ordered In0.8Ga0.2As (#44) | PET-OMat-S (machine-learned potential) | ΔHf -0.25 eV atom⁻¹
Mn3Ge (#221) | GGA-PBEsol | electronic DOS in a window of about ±0.2 eV centered on the Fermi energy 1.112 states/eV per atom | ⟨vF⟩ 1.868 10⁵ m/s | near-EF spin polarization 62.47 % | largest on-site spin moment 1.662 μB; vs measured: Mn3Ge (hexagonal, P63/mmc): ordered moment 2 μB (for Mn, neutron diffraction)
LiAgCl2 (110) surface (#123), t_film = 10.7 Å | GGA-PBEsol | mean nearest-neighbor separation 2.583 Å | film thickness t from the outermost nuclear positions 8.454 Å | minimum nearest-neighbour distance 2.447 Å
W2S3Se (P-6m2), Ta substituting for W (site 3 of 3), 25% Ta | LDA (remark: doubtful) | net spin magnetisation per cell 0.000 μB | largest on-site spin moment 0.000 μB
iron monoboride (#62) | GGA-PBEsol | mean atomic volume 7.7 Å³/atom; vs measured: volume 8.23 Å³/atom (300 K, diffraction)
Fe3HgC (#221) | GGA-PBE | a-axis lattice constant 3.927 Å | density ρ 10.42 g/cm³ | mean nearest-neighbor separation 2.126 Å | mean nearest-neighbour (NN) distance of mercury for a coordination number of 12 2.777 Å
rock-salt aluminium nitride (110) surface, t_film = 21.5 Å | GGA-PBEsol | theoretical min. direct gap 1.251 eV; vs measured: AlN (F-43m): smallest direct gap 5.93 eV (film, spectroscopic ellipsometry)
Ni6AlBi (#123), neutral bismuth vacancy (V_Bi), 32-atom host supercell | GGA-PBEsol (remark: doubtful) | electronic DOS in a window of about ±0.4 eV centered on the Fermi energy 0.902 states/eV per atom | near-EF spin polarization -22.49 %
Li2ZnGe (110) surface (#216), t_film = 8.6 Å | PBE+D3(BJ) (remark: doubtful) | work function Φ 3.31 eV
ordered In0.5Ga0.5Sb0.5P0.5 (#24) | SCAN (remark: doubtful: it includes the strain energy of another functional's geometry) | ΔHf -0.23 eV atom⁻¹
NbMoReS6 (Cm), sheet, 2 layers | r2SCAN+D3(BJ) | energy of cleavage 0.46 J/m²
BiIn2SbTe6, sheet | HSE | theoretical bandgap energy 0.38 eV
TiVO4 (010) surface (#65), t_film = 9.9 Å | GGA-PBE | γ_surf 0.36 J/m²
PdSeS (100) surface (#29), t_film = 11.5 Å | HSE | ionization energy 5.16 eV
sulvanite Cu3NbS4 (P-43m), neutral Nb vacancy, 32-atom cell, from the pure elements | GGA-PBEsol | energy of formation 5.94 eV
Cs6CuAgO2 (#187) | LDA | theoretical bandgap energy 1.33 eV
HfNbN2 (#187) | GGA-PBE | Debye temperature from elastic constants 567.9 K
ordered Sn0.5Si0.5 (100) surface (#119), t_film = 10.7 Å | RPBE | work function Φ 4.13 eV
Ni4Si3Ge (Pm) | GGA-PBEsol | electronic DOS in a window of about ±0.4 eV centered on the Fermi energy 0.282 states/eV per atom
rock-salt barium monoselenide (110) surface (#225), t_film = 9.4 Å | PBE+D3 | electron affinity 2.03 eV; vs measured: BaSe (cubic, Fm-3m): electron affinity 0.95 eV (298 K)
ordered Ga0.5Al0.5P (#115), neutral phosphorus vacancy (V_P), 32-atom host supercell | revPBE+D3(BJ) (remark: doubtful) | net spin magnetisation per cell 0.467 μB | largest on-site spin moment 0.096 μB
ordered RbTlBr0.5Cl2.5 (#107) | MACE-MPA-0 (machine-learned potential) | max. Γ phonon freq. (computed cell) 235.7 cm⁻¹
Ag3Cu2In (P-6m2), Au substituting for Ag (next to 12 Ag), 1 in 12 | r²SCAN | electronic DOS in a window of about ±0.4 eV centered on the Fermi energy 0.273 states/eV per atom
ordered Sb2S1.5Te1.5, neutral sulfur vacancy (V_S) (3-fold site) in a sheet, 20-atom host supercell | HSE06@PBE | ionization energy 4.89 eV
Ba2PtAuAs2 (11-20) surface (#187), t_film = 6.6 Å | vdW-DF-cx | electronic DOS in a window of about ±0.2 eV centered on the Fermi energy 0.710 states/eV per atom
PdNi (11-20) surface (#166), t_film = 6.6 Å | GGA-PBE | electronic DOS in a window of about ±0.2 eV centered on the Fermi energy 1.572 states/eV per atom | near-EF spin polarization -77.43 % | largest on-site spin moment 0.907 μB
ScNbSi2 (010) surface (#26), t_film = 5.2 Å | LDA | electronic DOS in a window of about ±0.2 eV centered on the Fermi energy 0.985 states/eV per atom
Hf3Co3Ge2Si (#174) | GGA-PBE | electronic DOS in a window of about ±0.4 eV centered on the Fermi energy 0.601 states/eV per atom | near-EF spin polarization 4.37 %
NbAsP (100) surface (#12), t_film = 8.0 Å | LDA (remark: doubtful: it includes the strain energy of another functional's geometry) | γ_surf 1.76 J/m²
Y2HfO5 (Cmcm) | GGA-PBE | a-axis lattice constant 4.107 Å | b-axis lattice constant 11.22 Å | lattice parameter c 10.88 Å | density ρ 5.779 g/cm³ | mean nearest-neighbor separation 2.121 Å | minimum nearest-neighbour distance 2.023 Å
heazlewoodite (trinickel disulphide), (0001) surface plane, t_film = 4.7 Å | GGA-PBE | work function Φ 5.28 eV
hafnium(IV) oxide, slab cut parallel to the (100) plane, thickness: approx. 8 Å | GGA-PBE | theoretical bandgap energy 4.11 eV